Calculated properties

A Ti_Sn center in orthorhombic CuSbSnS4 (Imma, No. 74) (substitution level 1/4) was studied in MACE-MPA-0 (machine-learned potential), where its substitution energy equals -2.81 eV.

Within DFT-PBEsol, a neutral V vacancy in NbVAl2 (P4/mmm) (32-atom cell, from the pure elements) is found to have a formation energy of 1.28 eV.

tetragonal SrCa2Ga (P4/mmm, No. 123) was studied in OFR2, where its density of states within about 0.2 eV of the Fermi level equals 0.945 states/eV per atom and its mean Fermi velocity equals 3.671 10⁵ m/s.

Within r²SCAN+rVV10, a Ta_Hf center in beta-hafnium molybdate (C2/c, No. 15) (substitution level 1/4) is found to have a calculated widest gap near the Fermi level of 2.903 eV and a calculated gap between filled and empty levels of 0.000 eV.

Within rev-vdW-DF2, a Cu_Nb center in lithium niobite (LiNbO2) (substitution level 1/8) (remark: doubtful: it includes the strain energy of another functional's geometry) is found to have a substitution energy of 4.83 eV.

Experiment gives AgInSe2 (I-42d) a band gap of 1.24 eV (single crystal, 80 K, optical absorption edge). Within hybrid DFT (HSE06), rhombohedral silver indium diselenide (AgInSe2) (R3m, No. 160) is found to have a calculated band gap of 0.00 eV.

A Ca_Ta center in hexagonal Ba4Ta2O9 (P63/m, No. 176) (substitution level 1/4) was studied in DFT-PBEsol, where its net spin moment of the cell equals 3 μB and its largest spin moment on one atom equals 0.813 μB.

Within PET-OMat-S (machine-learned potential), monoclinic La2PdNiCu (P21/m, No. 11) is found to have a formation energy of -0.46 eV per atom.